Simulation summary

| Formula | Space group | System | experimental value | Functional | Remark | Result |
|---|---|---|---|---|---|---|
| monoclinic NbSe₄Y | P2/m | 2D sheet, 1 layer | - | optB88-vdW | doubtful: it includes the strain energy of another functional's geometry | formation energy per atom -1.1 eV atom⁻¹ |
| RhPtO4 | Cmmm | neutral Rh-on-Pt antisite, 24-atom cell, from the pure elements | - | SevenNet-l3i5 (machine-learned potential) | - | E_f -1.1 eV |
| triclinic K₄O₄Ti | P1̄ | - | - | r2SCAN+rVV10 | - | calculated band gap 3.7 eV |
| CrPtSe4 | P-3m1 | Br substituting for Se (next to 3 Cr), 1 in 16 | - | rev-vdW-DF2 | - | electronic DOS in a window of about ±0.4 eV centered on the Fermi energy 0.319 states/eV per atom; spin polarisation in the vicinity of the Fermi level 52.90 %; total spin moment per cell 10.21 μ_B; maximum local spin moment 2.809 μ_B |
| zinc-blende CdS | F-43m | (110) surface, 4.2 Å film | bulk CdS (zincblende, F-43m): band gap 2.4 eV (300 K, direct) | HSE06@PBE | - | calculated band gap 3.0 eV |
| monoclinic Be₂CdTe₄Zn | Cm | - | - | revPBE+D3 | - | mh* (harmonic average over directions) 0.303 mₑ |
| (100) tetragonal AlAs₂Ga surface | P4̄m2 | 10.2 Å film | - | HSE06@PBE | - | IP 5.5 eV |
| (112̄0) trigonal HgMg₃S₂Se₂ surface | P3m1 | 4.1 Å film | - | MACE-MPA-0 (machine-learned potential) | - | E_surf 0.2 J/m2 |
| wurtzite zinc telluride | P6₃mc | neutral zinc vacancy defect, under +1% of biaxial strain in the (0001) plane, 36-atom cell | ZnTe (P63mc): band gap 2.3 eV (nanostructure, micro-photoluminescence of single nanowires at room temperature) | GGA-PBE | - | calculated largest spacing between adjacent energy levels near the Fermi level 1.089 eV; calculated ε(lowest unoccupied) − ε(highest occupied) 0.000 eV |
| tetragonal BiLuO₈V₂ | I4̄ | - | - | r²SCAN | doubtful | mh* (harmonic average over directions) 1.573 mₑ |
| cubic Cl₁₂Cs₄Pb₃Sn | Im3̄m | - | - | MACE-MPA-0 (machine-learned potential) | doubtful: the cell and its end members may not have kept one structure | energy of mixing ΔE_mix (reference states: CsPbCl₃ and CsSnCl₃, both in space group Pm3̄m) 1.422 meV per atom |
| (112̄0) 2H-aluminum nitride surface | - | 9.3 Å film | AlN (wurtzite, P63mc): electron affinity 1.9 eV (298 K) | GGA-PBE | - | CBM depth below vacuum 2.8 eV |
| Ti5Nb | P6/mmm | Hf substituting for Ti (14-fold site), 1 in 30 | - | PET-OMat-S (machine-learned potential) | - | substitution energy 0.1 eV |
| InGa2N3 | Imm2 | (010) surface, 10.0 Å film | - | HSE06@PBE | - | IP 6.7 eV |
| tetragonal AsFe₂Li₂P | P4mm | - | - | PET-OMat-S (machine-learned potential) | - | volume per atom 14 A^3/atom |
| CrB-type NbB | Cmcm | - | volume 11.39 Å³/atom (diffraction) | MACE-MPA-0 (machine-learned potential) | - | volume per atom 12 A^3/atom |
| K6MnCl8 | Fm-3m | - | - | GGA-PBEsol | - | maximum local spin moment 4.364 μ_B; Poisson's ratio (Voigt–Reuss–Hill average) 0.269; polycrystalline longitudinal elastic wave velocity vl 3.876 km s⁻¹; transverse wave speed cT in a polycrystalline solid 2.180 km s⁻¹; Debye temperature ΘD from the average sound velocity 229.9 K |
| Pt2STe | R3m | sheet, 2 layers | - | PBE+D3(BJ) | - | electronic DOS in a window of about ±0.2 eV centered on the Fermi energy 0.519 states/eV per atom |
| rhombohedral C₅Hf₄Zr | R3̄m | neutral carbon vacancy defect (site 3 of 3), 30-atom cell | - | GGA-PBEsol | - | mean radial displacement of the defect's first coordination shell (positive outward) 0.100 Å; maximum host-atom displacement 0.101 Å |
| (112̄0) trigonal Pb₂SSe surface | P3m1 | 10.1 Å film | - | GGA-PBE | - | CBM depth below vacuum 3.0 eV |
| PbPTe3 | R-3 | - | - | r2SCAN+rVV10 | - | formation energy per atom -0.1 eV atom⁻¹ |
| (112̄0) trigonal F₆GeKRb surface | P3m1 | 11.7 Å film | - | HSE06@PBE | - | IP 9.7 eV |
| trigonal C₂GePb₃ | P3m1 | - | - | GGA-PBE | - | lattice constant a 3.983 Å; c lattice constant 10.33 Å |
| orthorhombic germanium selenide | - | 2D sheet, 2 layers | GeSe (Pnma): electron affinity 4.27 eV (ionisation energy less the band gap) | LDA | - | CBM depth below vacuum 4.0 eV |
| trigonal AlGaN₂ | P3m1 | - | - | SevenNet-0+D3(BJ) (machine-learned potential) | - | elastic constant C44 92.37 GPa; Poisson's ratio (Voigt–Reuss–Hill average) 0.281; polycrystalline longitudinal elastic wave velocity vl 8.327 km s⁻¹; transverse wave speed cT in a polycrystalline solid 4.599 km s⁻¹; Debye temperature ΘD from the average sound velocity 687.3 K |
| TaWMoSi6 | Fmm2 | (100) surface, 9.1 Å film | - | r²SCAN | - | average nearest-neighbour interatomic distance 2.556 Å; vertical distance between the film's topmost and bottommost nuclei 6.986 Å; shortest nearest-neighbor distance 2.493 Å |
| monoclinic BiBr₆Sb | C2 | 2D sheet, 2 layers | - | HSE06+D3(BJ) | - | CBM depth below vacuum 4.1 eV |
| orthorhombic Hf₃O₈Zr | Amm2 | neutral interstitial hafnium, 24-atom cell | - | GGA-PBE | - | maximum host-atom displacement 0.200 Å |
| triclinic BiSbSeTe₂ | P1 | neutral tellurium on the bismuth site (next to 1 Se and 5 Te), 30-atom cell, from the pure elements | - | PBE+D3(BJ) | doubtful | E_f 1.0 eV |
| hafnium disulfide | - | 2D sheet | - | TPSS | - | IP 6.4 eV |
| rhombohedral GaIn₃O₆ | R3 | - | - | GGA-PBEsol | - | volume per atom 12 A^3/atom |
| MoSi₄W | - | thin film exposing the (010) face, about 8 Å thick ({001} on the underlying tetragonal axes), with Ge for the outermost Si | - | PW91 | - | vacuum work function 4.4 eV |